Calculated properties

## Ag₂Ba₂S₂Se (No. 12), +3% biaxial strain in the (001) plane
N12 results
volume: 29.5 Å³ per atom

## SiTa (No. 62), +1% uniaxial strain along [001]
SevenNet-0 (machine-learned potential) results
volume: 15.4 Å³ per atom

## Cl₆Rb₃Sc (No. 148)
PET-OMat-S (machine-learned potential) results
volume: 34.5 Å³ per atom
lab value: Cl6Rb3Sc (Fm-3m): volume = 30.52 Å³/atom (293 K, diffraction)

## Al₄GeO₈ (No. 12), -1% uniaxial strain along [100]
r2SCAN results
volume: 9.8 Å³ per atom